Calculations on ZrSi$_5$N$_8$ in I-4 with r2SCAN meta-GGA yield a mean electron mass of 0.43 electron masses. Calculations on a sheet of MoSe2 with revPBE yield a lowest optical phonon at the zone centre (negative if imaginary) of 160.4 cm⁻¹. Calculations on ordered Mg$_{0.5}$Zn$_{0.5}$O in P-4m2 (shear strain of +1.8% between the [110] and [001] directions) with DFT (PBEsol) yield a mean distance to the nearest neighbour of 1.969 Å, a shortest distance from Mg to its first shell of neighbours of 1.965 Å and a longest distance from Mg to its first shell of neighbours of 1.984 Å. With PBE+U, we obtain for KCrSn$_3$O$_8$ in Cm a largest spin moment on one atom of 2.960 μB. With PBEsol+D3(BJ), we obtain for PbGeAs$_2$ in R3m (fixed PbSiAs$_2$ cell) a density of states within about 0.2 eV of the Fermi level of 0.421 states/eV per atom and a mean Fermi velocity of 6.832 10⁵ m/s. With DFT (PBE), we obtain for YAlSe$_3$ in R32 (remark: doubtful: it includes the strain energy of another functional's geometry) an energy of formation of -1.23 eV per atom. Calculations on Mn2SeTe in P3m1 with DFT (PBEsol) (remark: not the ground state; without LO-TO splitting) yield a top optical phonon of 229 cm⁻¹. Calculations on ordered Ba$_{0.5}$Sr$_{0.5}$MnO$_3$ in P-6m2 with r2SCAN meta-GGA (remark: not the ground state) yield a mean electron mass of 0.95 electron masses. With GFN1-xTB (tight binding), we obtain for NbWS4 in P-6m2 (+1% biaxial strain in the (0001) plane) (remark: without LO-TO splitting) a top optical phonon of 428 cm⁻¹. With MACE-MPA-0 (machine-learned potential), we obtain for ordered CuCdAs$_{0.25}$P$_{0.75}$ in P-43m an energy of formation of 0.09 eV per atom. Calculations on Pb$_2$AlTaO$_6$ in P4/mmm with rev-vdW-DF2 yield a density of 9.652 g/cm³, a mean distance to the nearest neighbour of 2.094 Å, a lattice constant a of 3.967 Å, a lattice constant c of 7.855 Å and a mean distance from the Al site to its 5 nearest neighbours of 1.963 Å. Calculations on Ga2PAs in Pm with DFT (PBEsol) yield a volume of 21.3 Å³ per atom. With DFT (PBE), we obtain for CsBiF$_6$ in R-3 (shear strain of +3.6% between the [1-100] and [0001] directions) an energy relative to the unstrained cell of 0.274 meV/atom and a shear stress of 0.113 GPa. Calculations on ordered K$_{0.4}$Na$_{0.6}$I in I4/mmm with DFT (PBEsol) yield a calculated smallest direct gap of 3.534 eV. With DFT (PBE), we obtain for KLuSeTe in Pmm2 an energy of formation of -1.26 eV per atom. With DFT (PBE), we obtain for ordered Mg$_{0.25}$Cd$_{0.75}$S$_{0.75}$Se$_{0.25}$ in R3m (fixed MgZn$_3$S$_3$Se cell) a hole mass (harmonic mean over directions) of 0.389 m_e. With HSE06@PBE, we obtain for Cd$_6$S$_3$Se$_2$Te in Cm (+0.5% strain applied along the [100] axis) a calculated smallest direct gap of 1.202 eV. With PBE+D3(BJ), we obtain for NbReS$_2$Se$_2$ in R3m a lattice constant a of 3.314 Å, a lattice constant c of 35.12 Å, a density of 7.474 g/cm³, a mean distance to the nearest neighbour of 2.467 Å, a shortest distance from Se to its first shell of neighbours of 2.532 Å and a longest distance from Se to its first shell of neighbours of 2.580 Å. With DFT (PBE), we obtain for Ru$_7$Ni$_3$ in Amm2 (under biaxial strain of -1.6% in the (100) plane) a calculated band gap of 0.00 eV. Calculations on V$_2$MoRu in Fm-3m (3 GPa) with SCAN (remark: doubtful) yield a mean Fermi velocity of 3.149 10⁵ m/s. With r2SCAN meta-GGA, we obtain for ScYN2 in P4/mmm an elastic Debye temperature of 734.8 K. Calculations on PtOS in P3m1 with rev-vdW-DF2 yield a volume of 14.2 Å³ per atom. With DFT (PBE), we obtain for RuIn3 in P42/mnm (+1.5% uniaxial strain along [110]) a lattice constant a of 7.138 Å, a lattice constant c of 7.309 Å, a density of 7.947 g/cm³, a mean distance to the nearest neighbour of 2.704 Å, a shortest distance from Ru to its first shell of neighbours of 2.684 Å and a longest distance from Ru to its first shell of neighbours of 3.155 Å. Experiment gives unstrained RuIn3 (P42/mnm) a = 6.995, c = 7.236 Å (powder X-ray diffraction). Calculations on SrAl$_2$ZrO$_6$ in I-42m (5 GPa) with DFT (PBEsol) yield a volume of 9.9 Å³ per atom.